Computed values

C20H18N4 (P-1) | HSE06+D3(BJ) (remark: doubtful: the cell isn't fully relaxed) | lowest ω_opt(Γ) (< 0 if imaginary) 56.68 cm-1
ZrV2N (Cmmm) | PET-OMAD-S (machine-learned potential) | lowest ω_opt(Γ) (< 0 if imaginary) 189.3 cm-1
C8O4Te2 (Pnnm), biaxially strained by +3% in the (001) plane, cell otherwise fixed | HSE06+D3 | lowest ω_opt(Γ) (< 0 if imaginary) 26.63 cm-1
C3H9In (P42/n), at a pressure of 3 GPa | HSE06+D3(BJ) | lowest ω_opt(Γ) (< 0 if imaginary) -127.8 cm-1
Ga5Al2Sb7 (I-4m2) | PET-MAD-S 1.6+D3(BJ) (machine-learned potential) | lowest ω_opt(Γ) (< 0 if imaginary) 36.20 cm-1
ZnIn2GeO6 (P4/mmm) | MACE-MPA-0 (machine-learned potential) | lowest ω_opt(Γ) (< 0 if imaginary) -289.6 cm-1
Ga4BN4Sb (R3m) | MACE-MPA-0 (machine-learned potential) | lowest ω_opt(Γ) (< 0 if imaginary) 35.38 cm-1
Nb2Co4Pt3 (P-3m1) | SevenNet-l3i5 (machine-learned potential) | lowest ω_opt(Γ) (< 0 if imaginary) 27.54 cm-1
TiPt3Al5 (Imm2) | PET-OMAD-S (machine-learned potential) | lowest ω_opt(Γ) (< 0 if imaginary) 79.66 cm-1
Mn2Ni3Zn (P-3m1) | PET-OMat-S (machine-learned potential) | lowest ω_opt(Γ) (< 0 if imaginary) 76.97 cm-1
ordered In0.5Al0.5Ni (P4/mmm) | SevenNet-l3i5 (machine-learned potential) | lowest ω_opt(Γ) (< 0 if imaginary) 102.8 cm-1
ordered In2.5Al0.5N2As (P3m1) | PET-OMAD-S (machine-learned potential) | lowest ω_opt(Γ) (< 0 if imaginary) 18.79 cm-1
Mg3NbN3 (Cmcm) | PET-OMat-S (machine-learned potential) | lowest ω_opt(Γ) (< 0 if imaginary) 23.74 cm-1
Ba2Si3O8 (P21), biaxial ε_∥ = -0.75%, (001) plane | r2SCAN | lowest ω_opt(Γ) (< 0 if imaginary) 55.25 cm-1 | orientationally averaged electronic relative permittivity ε_r,∞ 2.697 | directionally averaged long-wavelength refractive index 1.642; vs expt.: unstrained Ba2Si3O8 (P21/c): refractive index 1.62 (powder, at 589 nm, least principal value, immersion)
Mo4CrSi3 (I4/mcm) | MACE-MPA-0 (machine-learned potential) | lowest ω_opt(Γ) (< 0 if imaginary) 108.9 cm-1
Ni2AuCuIn2 (P-6m2) | PBEsol | lowest ω_opt(Γ) (< 0 if imaginary) -55.04 cm-1